Simulation summary

| Formula | Space group | Case | Theory | Remark | Result | observed |
|---|---|---|---|---|---|---|
| willemite-II Si3N4 | I-43d | S substituting for N, 1 in 16 | PBE+D3(BJ) | - | calculated widest gap near the Fermi level 2.851 eV; calculated gap between filled and empty levels 0.000 eV | undoped Si3N4 (Fd-3m): band gap 4.85 eV (powder, soft X-ray emission and absorption) |
| W₄S₃Se₅ | #6 | - | PBEsol0 | - | calculated widest gap near the Fermi level 1.992 eV; calculated gap between filled and empty levels 1.992 eV | - |
| θ-alumina | - | - | HSE06@PBE | - | calculated widest gap near the Fermi level 6.290 eV; calculated gap between filled and empty levels 6.290 eV | band gap 7.4 eV (θ) |
| Zn₂MgS₃ | #8 | neutral Zn monovacancy (site 2 of 4), 36-atom supercell | PBE | doubtful: the moment doesn't fit the electron count, so bands are partly filled on this k-mesh | calculated widest gap near the Fermi level 1.988 eV; calculated gap between filled and empty levels 0.000 eV | - |
| Al2AsSb | P3m1 | - | HSE06 | - | calculated widest gap near the Fermi level 1.025 eV; calculated gap between filled and empty levels 1.025 eV | - |
| In₂GeSiO₇ | #8 | neutral Ge interstitial, 33-atom supercell | PBEsol | - | calculated widest gap near the Fermi level 0.939 eV; calculated gap between filled and empty levels 0.916 eV | - |
| In2GaAlS6 | R3 | - | PBE0@PBE | doubtful | calculated widest gap near the Fermi level 2.797 eV; calculated gap between filled and empty levels 2.797 eV | - |
| Zn₂SSe | #8 | neutral Zn monovacancy (site 1 of 6), 36-atom supercell | WC | - | calculated widest gap near the Fermi level 1.701 eV; calculated gap between filled and empty levels 0.000 eV | - |
| alpha-PbO2-type tin dioxide | #60 | F atom occupying an O lattice site, 12.5% F-doped | PBEsol | - | calculated widest gap near the Fermi level 0.358 eV; calculated gap between filled and empty levels 0.000 eV | SnO2 (Pbcn): band gap 3.74 eV (film, optical transmission) |
| nitratine (NaNO3) | R-3c | neutral Na vacancy, 40-atom cell | revPBE+D3(BJ) | - | calculated widest gap near the Fermi level 3.158 eV; calculated gap between filled and empty levels 0.000 eV | - |
| wurtzite GaN | P63mc | - | HSE06@PBE | - | calculated widest gap near the Fermi level 3.201 eV; calculated gap between filled and empty levels 3.201 eV | band gap 3.34 eV |
| Ru₂PdPtSi₄ | #6 | - | PBE0 | - | calculated widest gap near the Fermi level 1.091 eV; calculated gap between filled and empty levels 1.091 eV | - |
| HfZrSi2O8 | I-4m2 | neutral Zr-on-Si antisite (site 1 of 2), 36-atom cell | HSE06@PBE | - | calculated widest gap near the Fermi level 6.756 eV; calculated gap between filled and empty levels 6.756 eV | - |
| Sb2AsPO10 | C2 | Mo substituting for Sb, 1 in 4 | PBE | - | calculated widest gap near the Fermi level 2.038 eV; calculated gap between filled and empty levels 0.113 eV | - |
| ZnPS₃ | #12 | - | revPBE+D3(BJ) | - | calculated widest gap near the Fermi level 2.277 eV; calculated gap between filled and empty levels 2.277 eV | band gap 3.3 eV (optical absorption) |
| Ta₂O₅ (tantalum pentoxide) | #55 | neutral O monovacancy (site 3 of 3), 28-atom supercell | HSE06@PBE | - | calculated widest gap near the Fermi level 3.052 eV; calculated gap between filled and empty levels 1.972 eV | undoped Ta2O5 (phase not stated): band gap 3.9 eV |
| NbTaY₂O₈ | #5 | neutral Nb interstitial, 24-atom supercell | HSE06@PBE | - | calculated widest gap near the Fermi level 3.084 eV; calculated gap between filled and empty levels 1.129 eV; net spin moment of the cell 0.999 μB; largest spin moment on one atom 0.285 μB | - |
| AlGaIn₂O₆ | #187 | neutral Ga on the In site, 30-atom supercell | HSE06 | - | calculated widest gap near the Fermi level 3.402 eV; calculated gap between filled and empty levels 3.402 eV | - |
| beta-thorium tetrachloride | - | neutral Cl monovacancy, 30-atom supercell | LDA | - | calculated widest gap near the Fermi level 3.536 eV; calculated gap between filled and empty levels 0.037 eV | - |
| Ge2CO2 | I-4m2 | - | PBE+D3 | - | calculated widest gap near the Fermi level 1.453 eV; calculated gap between filled and empty levels 1.453 eV | - |
| cadmium germanium phosphide chalcopyrite | - | - | LDA | - | calculated widest gap near the Fermi level 0.637 eV; calculated gap between filled and empty levels 0.637 eV | band gap 1.7 eV (single crystal, absorption edge and electroreflectance) |
| cubic HgCsCl₃ | #221 | neutral Hg monovacancy, 40-atom supercell | PBEsol | - | calculated widest gap near the Fermi level 1.064 eV; calculated gap between filled and empty levels 0.000 eV | - |
| Ca₄PSbO | #107 | neutral O monovacancy, 35-atom supercell | PBEsol | - | calculated widest gap near the Fermi level 0.765 eV; calculated gap between filled and empty levels 0.226 eV | - |
| In2Al3SbAs4 | P1 | - | HSE06@PBE | - | calculated widest gap near the Fermi level 0.704 eV; calculated gap between filled and empty levels 0.704 eV | - |
| Ba₂OTe | #12 | neutral Te monovacancy, (112̄0) biaxial strain ε = +0.75% (indexed on the ordered crystal's axes), 36 atoms per cell | PBE | doubtful: the moment doesn't fit the electron count, so bands are partly filled on this k-mesh | calculated widest gap near the Fermi level 0.788 eV; calculated gap between filled and empty levels 0.000 eV | undoped Ba2OTe (P4/nmm): optical gap 3.0 eV (approximate value) |
| W₂SSe₃ | #156 | neutral Se monovacancy (site 1 of 3), 24-atom supercell | HSE06 | - | calculated widest gap near the Fermi level 1.086 eV; calculated gap between filled and empty levels 1.086 eV | - |
| Al₂PAs | #160 | - | PBE0@PBE | - | calculated widest gap near the Fermi level 2.929 eV; calculated gap between filled and empty levels 2.929 eV | - |
| Al₂Ga₂SbPAs₂ | #42 | - | HSE06 | - | calculated widest gap near the Fermi level 1.543 eV; calculated gap between filled and empty levels 1.543 eV | - |
| MgCd2ZnSe4 | P1 | Bi substituting for Cd (site 2 of 2), 1 in 8 | HSE06 | - | calculated widest gap near the Fermi level 1.602 eV; calculated gap between filled and empty levels 0.279 eV; largest spin moment on one atom 0.445 μB | - |
| TiO₂ (titanium dioxide) | #152 | Hf atom occupying a Ti lattice site, substitution level 1/9 | HSE06 | - | calculated widest gap near the Fermi level 5.116 eV; calculated gap between filled and empty levels 5.116 eV | undoped TiO2 (phase not stated): band gap 3.0 eV (bulk) |
| 2H-copper gallium oxide | - | F atom occupying an O lattice site, substitution level 1/16 | PBE | - | calculated widest gap near the Fermi level 0.564 eV; calculated gap between filled and empty levels 0.000 eV | CuGaO2 (Pna21): optical gap 1.47 eV (at an unstated temperature, by diffuse reflectance, on a powder) |
| sulvanite-type copper tantalum selenide | #215 | neutral Cu on the Ta site, 32-atom supercell | r2SCAN | - | calculated widest gap near the Fermi level 1.231 eV; calculated gap between filled and empty levels 0.000 eV | undoped Cu3TaSe4 (P-43m): band gap 2.36 eV (powder, optical measurement) |